First-principles data

compound; space group; case; theory; remark; result; experimental value
ordered Si0.5Ge0.25Sn0.25; #160; -1% [11-20] uniaxial strain; DFT-PBEsol; -; "N(E) within ~0.2 eV of E_F 0.069 states/eV per atom; strain-induced change in total energy 0.804 meV/atom; uniaxial tensile stress (negative in compression) -0.991 GPa"; -
VZrS2Se2; #6; -1% [001] uniaxial strain; PBE+D3(BJ); -; volume per atom 20.0 Å^3/atom; -
rock-salt HfN; Fm-3m; -; PET-OMAD-S (machine-learned potential); -; "longitudinal acoustic velocity (polycrystalline average) 5.836 km/s; S-wave velocity of the polycrystalline material 3.382 km/s; θ_D^el 496.9 K"; Debye temperature 291 K (NaCl type, 298 K, diffraction, X-ray Debye-Waller factors)
ordered Sn0.75Ge0.25Te; #160; -2.4% [11-20] uniaxial strain; GLLB-SC; -; calculated direct band gap 0.168 eV; -
zinc telluride (ZnTe); -; (001) biaxial strain, ε = +2%; DFT-PBE; doubtful; ε(0) 12.6; unstrained ZnTe (cubic, F-43m): static permittivity 9.7 (298 K)
NiPd5Co10; #6; -1% [001] uniaxial strain; DFT-PBEsol; -; "N(E) within ~0.4 eV of E_F 0.942 states/eV per atom; degree of spin polarisation around E_F -66.10 %; largest on-site spin moment 1.859 μB; strain-induced change in total energy 1.161 meV/atom; uniaxial tensile stress (negative in compression) -3.184 GPa"; -
SnGeSi6; R3m; -; DFT-PBE; without LO-TO splitting; ω_max(Γ) 463 cm^-1; -
Pt2VSe4Te2; #164; under 6 GPa; PBE+D3(BJ); -; volume per atom 20.0 Å^3/atom; -
ZnNi4Mn2Ge; #12; -; WC; -; "N(E) within ~0.2 eV of E_F 0.478 states/eV per atom; degree of spin polarisation around E_F 4.03 %; largest on-site spin moment 3.139 μB"; -
antimony tetroxide (SbO2); #136; -; PBE+D3; -; formation enthalpy -1.27 eV atom⁻¹; Sb2O4 (orthorhombic, Pna21): formation enthalpy -908 kJ/mol
Y2TaNbO8; C2; +2.4% biaxial strain in the (010) plane, other dimensions held; DFT-PBE; doubtful; conduction-band effective mass 3.18 m_0; -
Ti2Zr3Ge3; #193; -; PET-OMat-S (machine-learned potential); -; "isotropic shear modulus μ (Hill approximation) 72.53 GPa; E_VRH 181.7 GPa; elastic constant C11 242.1 GPa; elastic constant C12 112.1 GPa; elastic constant C13 42.15 GPa; elastic constant C33 232.6 GPa"; -
ZrFe6Ge6; P6/mmm; spins alternating (0001) planes; DFT (r2SCAN); -; volume per atom 14.0 Å^3/atom; ZrFe6Ge6 (P6/mmm): volume 13.59 Å³/atom (diffraction)
ordered AlP0.25As0.75; #8; -; LAK; -; directionally averaged hole effective mass (harmonic mean) 0.369 m_0; -
ScInN2; R-3m; -; DFT-PBEsol; -; formation enthalpy -0.91 eV atom⁻¹; -
indium nitride (InN); -; -; DFT-PBEsol; -; "elastic constant C44 47.90 GPa; isotropic Poisson ratio (VRH) 0.325; empirical Vickers hardness estimate 8.131 GPa; longitudinal acoustic velocity (polycrystalline average) 5.472 km/s; S-wave velocity of the polycrystalline material 2.784 km/s; θ_D^el 373.4 K"; "Vickers hardness 11.2 GPa, Debye temperature 660 K (298 K); InN (P63mc): C44 55 GPa (film, grazing-incidence inelastic x-ray scattering)"